First-principles data

LuNa₃Si₂O₇ (P6₃/m) by r2SCAN -> E_form -2.90 eV per atom
WTiLi₂O₆ (Pc) by r2SCAN -> theoretical density 5.47 g/cc, decomposition energy ΔE_d (compound minus competing phases) 39 meV/atom, atomisation energy per atom 5.94 eV per atom
double perovskite MgBa₂TeO₆ by r2SCAN -> maximum eigenvalue of the hole effective-mass tensor 2.12 m₀, splitting between the top two valence bands at the VBM 0.00 eV, closest approach in energy of the next band to the lowest conduction band in the vicinity of the CBM 2.77 eV, closest approach in energy of the top valence band to the next lower band around the VBM 0.00 eV
YLuS₃ (Pnma) by r2SCAN -> E_form -2.34 eV per atom
Cd₂RaAs₂ (I4/mmm) by r2SCAN -> electron effective mass in the lightest direction 0.17 m₀, largest principal value of the conduction-band effective mass tensor 0.24 m₀, electron effective mass for density of states calculations 0.22 m₀, interband spacing to the next-higher band at the electron band edge 0.46 eV, closest approach in energy of the next band to the lowest conduction band in the vicinity of the CBM 0.37 eV, smallest principal effective mass of holes 0.08 m₀
Mg₂Ba₂SeS₃ (Cm) by HSE06 -> calculated E_gap 3.10 eV
BiSeI (Pmmn) by r2SCAN, of the electrons alone, at long wavelengths -> birefringence δ 2.072, index of refraction (n) 3.582
CaAg (Cmcm) by r2SCAN -> ω_p,min over all directions 4.39 eV, maximum plasma frequency over all directions 5.99 eV, rms Fermi velocity 6.33 10⁵ m/s, ρλ 13.8 10⁻¹⁶ Ω m², minimum ρλ over the transport axes 10.3 10⁻¹⁶ Ω m², highest ρλ among the transport axes 17.6 10⁻¹⁶ Ω m²
CdPtSr (P6̄2m) by r2SCAN -> E_form -0.74 eV per atom
AuNaTe (Cmme) by r2SCAN+rVV10 -> lowest zone-centre optical mode frequency 37 cm^-1, maximum phonon frequency ω_max at Γ (with NAC) 214 cm^-1
BaSrSnO4 (I4mm) by HSE06 -> magnetic moment per atom 0.00 μB per atom
Zn₂CdCu₂Ca (Cmmm) by r2SCAN -> decomposition energy ΔE_d (compound minus competing phases) 33 meV/atom, density of states at the Fermi energy 0.42 per eV per atom
TaMgN₂ (P6₃/mmc) by a learned potential, on a structure that the potential relaxed and DFT didn't -> volume of the MLFF-optimized structure without DFT optimization 10.26 Å3/atom, MLIP formation energy (MLIP-relaxed structure, no DFT relaxation) -1.219 eV per atom, MLIP energy above competing phases (MLIP-relaxed structure, no DFT relaxation) 65 meV/atom
Li2CuAlP2 (I-42d) by r2SCAN (remark: without LO-TO splitting) -> ω_max(Γ) 477 cm^-1
LiH (Fm-3m) by evGW0 -> calculated E_gap 5.28 eV
SnTlTeBr (R3m) by r2SCAN+rVV10 -> calculated E_gap 0.69 eV
YBi2S4Br (C2/m) by r2SCAN+rVV10 -> static ε_r 43.7
MoWSe₂S₂ (P6̄m2) by r2SCAN+D4 -> atomic volume 19.4 Å3/atom
ZnSrAsP (Imm2) by HSE06 -> E_form -0.79 eV per atom
cubic ZrSrO₃ (Pm3̄m) by r2SCAN -> atomic volume 14.2 Å3/atom; vs experiment: ZrSrO3 (Pnma): volume = 13.79 Å³/atom (diffraction)
MgGa (Pm-3m) by r2SCAN -> magnetic moment per atom 0.00 μB per atom
SnBaS₃ (Pnma) by r2SCAN -> clamped-ion dielectric permittivity ε(∞) 6.72, lowest zone-centre optical mode frequency 47 cm^-1, maximum phonon frequency ω_max at Γ (with NAC) 337 cm^-1
TaCaO₃ (Cmcm) by r2SCAN+rVV10 -> width of the transparency window above the lowest plasmon 2.28 eV, photon-energy span of the hyperbolic band 2.20 eV, chroma 33, CIELAB lightness 66, red–green coordinate a* -7, yellowness (b*) 32
ordered Hf₀.₅Ti₀.₅O₂ (Pnc2) by HSE06 -> calculated E_gap 4.87 eV; vs experiment: Hf0.5Ti0.5O2 (orthorhombic, Pbcn): optical gap = 3.42 eV (film, annealed, indirect allowed transition, XPS Hf:Ti 0.38:0.62, optical absorption)